Computed values

## Ag [Fm-3m]
AM05 results
density of electronic states g(E) within roughly 0.2 eV on either side of the Fermi level: 0.263 states/eV per atom
mean Fermi velocity ⟨vF⟩: 14.19 10⁵ m/s
arithmetic mean of the Voigt and Reuss shear moduli: 35.10 GPa
Young's modulus (Voigt–Reuss–Hill average): 95.54 GPa
elastic tensor component C11: 139.0 GPa
elastic tensor component C12: 102.1 GPa
lab value: shear modulus 30.3 GPa (fcc), Young's modulus 76 GPa (fcc, 293 K), C11 120 GPa (fcc, single crystal, 298 K), C12 89.7 GPa (single crystal, 293 K, isothermal)

## CeOTe [P3m1], (11-20) plane strained biaxially by -0.8%
PET-OMat-S (machine-learned potential) results
energy relative to the unstrained structure: 0.424 meV atom⁻¹
mean in-plane stress σ∥ (positive = tensile): -0.353 GPa

## Cs2TeCl3I3 [R3m]
PET-OMat-S (machine-learned potential) results
remark: without LO-TO splitting
top zone-centre optical mode: 230 1/cm

## Cd4Hg2SSe5 [P3m1], +0.8% biaxial strain in the (11-20) plane
PET-OMAD-S (machine-learned potential) results
energy relative to the unstrained structure: 0.747 meV atom⁻¹
mean in-plane stress σ∥ (positive = tensile): 0.547 GPa

## MnWSb2 [P-3m1], at 6 GPa
DFT-PBE results
atomic volume: 18 Å³/atom

## wurtzite SZn, (10-10) plane strained biaxially by +0.75%
SCAN results
atomic volume: 20 Å³/atom
lab value: unstrained SZn (P63mc): volume 19.81 Å³/atom (diffraction)

## BaCrO3 [P-3m1]
PBE+U results
largest atomic spin magnetic moment: 2.860 μB

## InN5Sc4 [R-3m]
WC results
calculated electronic band gap: 0.4 eV

## Ca2O4Ru [Cmce]
DFT (LDA) results
magnetic moment per atom: 0.1 μ_B/atom

## rutile-type F2V, (001) plane strained biaxially by +0.5%
DFT-PBE results
electron band mass: 0.56 m0

## S2Ta, isolated sheet, ε_biax = +4% in plane
DFT-PBE results
remark: without LO-TO splitting
top zone-centre optical mode: 376 1/cm

## AlGaN2 [P3m1], (11-20) plane strained biaxially by -1.5%
DFT (LDA) results
electron band mass: 0.26 m0

## MgSe2Zn [P3m1]
PET-OMat-S+D3(BJ) (machine-learned potential) results
B0: 55 GPa

## Ge4SSe3 [P-1]
rev-vdW-DF2 results
ΔHf: -0.3 eV/atom

## CaSn [Cmcm], same cell size and shape as CaAg
PBE+D3(BJ) results
density of electronic states g(E) within roughly 0.2 eV on either side of the Fermi level: 0.796 states/eV per atom

## CaGa2As2 [R-3m], +2% uniaxial strain along [11-20]
PET-OMAD-S (machine-learned potential) results
lowest optical-branch frequency at the BZ center (negative for an imaginary mode): 69.44 1/cm